{"compound": "Al2BiAs", "space_group": "#115", "method": "r²SCAN+rVV10", "volume per atom [Å3/atom]": 26.9}
{"compound": "CuScSe2", "space_group": "#12", "method": "r²SCAN", "volume per atom [Å3/atom]": 20.7}
{"compound": "NaZr3Te6", "space_group": "#162", "method": "rev-vdW-DF2", "volume per atom [Å3/atom]": 31.4}
{"compound": "CuIn3P2S2", "space_group": "P-4m2", "method": "r²SCAN", "volume per atom [Å3/atom]": 23.5}
{"compound": "CaGe2O5", "space_group": "#2", "method": "HSE06", "volume per atom [Å3/atom]": 11.4, "expt.": "volume = 11.35 Å³/atom (diffraction)"}
{"compound": "AgInS2", "space_group": "#156", "method": "r²SCAN", "volume per atom [Å3/atom]": 21.7, "expt.": "AgInS2 (R-3m): volume = 19.76 Å³/atom (diffraction)"}
{"compound": "Gd(OH)S", "space_group": "Pnma", "method": "r²SCAN", "volume per atom [Å3/atom]": 14.2}
{"compound": "Al9Sb8N", "space_group": "#1", "method": "r²SCAN", "volume per atom [Å3/atom]": 26.9}
{"compound": "Mn3Fe", "space_group": "P4/mmm", "method": "r²SCAN", "volume per atom [Å3/atom]": 13.1}
{"compound": "Zr4CN3", "space_group": "#65", "method": "r²SCAN", "volume per atom [Å3/atom]": 12.3}
{"compound": "WRuP", "space_group": "#62", "method": "r²SCAN", "volume per atom [Å3/atom]": 13.4}
{"compound": "Cs3Bi2I6Cl3", "space_group": "P-3m1", "method": "r²SCAN+rVV10", "volume per atom [Å3/atom]": 41.7}
{"compound": "Zr3CdC2", "space_group": "#194", "method": "r²SCAN", "volume per atom [Å3/atom]": 16.6}
{"compound": "Sr7Al12ReO24Se2", "space_group": "#160", "method": "r²SCAN", "volume per atom [Å3/atom]": 17.2}
{"compound": "Ni16ZrSi15O48", "space_group": "#1", "method": "r²SCAN+U", "volume per atom [Å3/atom]": 10.5}
{"compound": "MgPd6Si4", "space_group": "#187", "method": "r²SCAN", "volume per atom [Å3/atom]": 14.9}
{"compound": "BaMnF4", "space_group": "Cmc21", "method": "r²SCAN+U", "volume per atom [Å3/atom]": 15.9, "expt.": "volume = 16.13 Å³/atom (296 K, diffraction)"}
{"compound": "Ni3In2Se2", "space_group": "#166", "method": "PBEsol", "volume per atom [Å3/atom]": 16.6}
{"compound": "Mg4Ti5OsO16", "space_group": "#1", "method": "r²SCAN", "volume per atom [Å3/atom]": 11.0}
{"compound": "Fe3Ni", "space_group": "#123", "method": "r²SCAN", "volume per atom [Å3/atom]": 11.6}
{"compound": "HfZrO4", "space_group": "#115", "method": "r²SCAN", "volume per atom [Å3/atom]": 11.2}
{"compound": "Ti7Nb8SnC16", "space_group": "P-1", "method": "r²SCAN", "volume per atom [Å3/atom]": 10.9}
{"compound": "Zr2AlC MAX phase", "method": "r²SCANh", "volume per atom [Å3/atom]": 17.3}
{"compound": "Ag8Mg16Ga7AlTe32", "space_group": "#121", "method": "HSEsol", "volume per atom [Å3/atom]": 31.4}